Task: estimate the DFT-PBEsol result for L21 NbCo<sub>2</sub>Al (ε_[001] = -1.5%, uniaxial).
Answer: N(E) within ~0.2 eV of E<sub>F</sub> 0.414 states/eV per atom, mean Fermi velocity ⟨v<sub>F</sub>⟩ 2.808 10⁵ m/s, spin polarization near E<sub>F</sub> 33.31 %, largest local spin magnetic moment μ<sub>spin</sub> 1.023 μ_B, elastic strain energy 1.918 meV per atom and uniaxial stress σ (positive in tension) -3.100 GPa
In experiments on unstrained NbCo2Al (Fm-3m), the ordered moment is 0.67 μB (for Co).

Q: What does DFT (LDA) give for HfAuSiAs (space group P4/nmm, #129)?
A: The N(E) within ~0.2 eV of E<sub>F</sub> is 0.206 states/eV per atom.

Q: What does DFT-r2SCAN give for Hg<sub>2</sub>Pb<sub>2</sub>SnSe<sub>5</sub> (space group I4/mmm, #139) (at p = 4 GPa)?
A: The N(E) within ~0.2 eV of E<sub>F</sub> is 0.196 states/eV per atom.

Task: estimate the DFT (LDA) result for TiCuB (space group P-3m1, #164) (+3% (0001) biaxial strain, out-of-plane dimension fixed) (remark: doubtful: the average over energy may be far from the value at the Fermi level itself, and can even change the other way).
Answer: N(E) within ~0.2 eV of E<sub>F</sub> 0.466 states/eV per atom